Calculated properties

Gd₂TlN (P6₃/mmc)
functional: r2SCAN meta-GGA
compression modulus: 83 GPa

Co<sub>2</sub>I<sub>3</sub>Cl (P2<sub>1</sub>)
functional: r²SCAN+rVV10
max. atomic moment: 2.36 μ_B
magnetisation μ<sub>0M</sub>: 0.00 T
energetic preference for ferromagnetism over the lowest-lying alternative ordering: -48 meV per magnetic atom

RhIn (P6/mmm)
functional: r2SCAN meta-GGA
volume per atom: 19.6 Å³ per atom
observed: RhIn (Pm-3m): volume 16.32 Å³/atom (diffraction)

Na<sub>2</sub>AgHg (F-43m)
functional: r2SCAN meta-GGA
volume per atom: 22.0 Å³ per atom

LiPO<sub>2</sub>F<sub>2</sub> (P4<sub>2</sub>mc)
functional: r2SCAN meta-GGA
r2SCAN-calculated ε<sub>inf</sub>: 1.94

Ca(OH)<sub>2</sub>-II
functional: HSE06 hybrid DFT
calculated VBM–CBM gap: 6.40 eV

NiPdPt<sub>2</sub>S<sub>4</sub> (Cmmm)
functional: HSE06 hybrid DFT
calculated VBM–CBM gap: 1.20 eV

Li<sub>2</sub>S (P6<sub>3</sub>/mmc)
functional: HSE06 hybrid DFT
calculated direct band gap: 4.67 eV

MgHfN<sub>2</sub> (I4<sub>1</sub>/amd)
functional: HSE06 hybrid DFT
calculated direct band gap: 1.80 eV
mass density: 8.59 g/cm^3
formation energy ΔE<sub>cp</sub> relative to the most competing phases: -148 meV atom⁻¹

PbTiO<sub>3</sub> (R-3)
functional: r²SCAN+rVV10
compression modulus: 47 GPa
observed: PbTiO3 (tetragonal perovskite, P4mm): bulk modulus 88 GPa (single crystal, Brillouin light scattering)

RbScSe<sub>2</sub> (R-3m)
functional: r²SCANh
formation energy: -1.90 eV atom⁻¹

CsLiF<sub>2</sub> (C2/c)
functional: r2SCAN meta-GGA
volume per atom: 17.7 Å³ per atom
observed: volume 17.88 Å³/atom (diffraction)

RbGeSi<sub>2</sub>As<sub>3</sub> (Cmc2<sub>1</sub>)
functional: HSE06 hybrid DFT
calculated direct band gap: 1.62 eV

CrMoF<sub>5</sub> (P-1)
functional: r²SCAN+U
volume per atom: 14.7 Å³ per atom

hexagonal MnNiGa
functional: r2SCAN meta-GGA
compression modulus: 138 GPa
observed: bulk modulus 93.7 GPa (hexagonal, low-pressure, 300 K, synchrotron powder XRD in diamond anvil cell)

Cs<sub>2</sub>RbMnCl<sub>6</sub> (P2<sub>1</sub>/c)
functional: r²SCAN+rVV10
remark: the magnetic order is undecided
total magnetic moment per atom: 0.40 μB/atom

TaMoSe<sub>4</sub> (P-6m2)
functional: r²SCAN+rVV10
formation energy: -0.83 eV atom⁻¹

SrMg<sub>2</sub>P<sub>2</sub> (P-3m1)
functional: r2SCAN meta-GGA
total magnetic moment per atom: 0.00 μB/atom

Rb<sub>3</sub>Bi<sub>3</sub>O<sub>8</sub> (P-3m1)
functional: r2SCAN meta-GGA
volume per atom: 19.7 Å³ per atom

RbLi₂F₃ (Cmcm)
functional: r2SCAN meta-GGA
formation energy: -3.00 eV atom⁻¹

K2TlRhF6 (R3)
functional: DFT (PBEsol)
volume per atom: 17.1 Å³ per atom

Ba<sub>2</sub>MgF<sub>6</sub> (P-3m1)
functional: r2SCAN meta-GGA
mass density: 5.34 g/cm^3
formation energy ΔE<sub>cp</sub> relative to the most competing phases: 7 meV atom⁻¹
atomization energy per atom: 5.30 eV atom⁻¹

YSnF7 (P21)
functional: r2SCAN meta-GGA
volume per atom: 15.0 Å³ per atom
observed: volume 14.43 Å³/atom (293 K, diffraction)

Y2Co17 (P63/mmc)
functional: r2SCAN meta-GGA
volume per atom: 12.6 Å³ per atom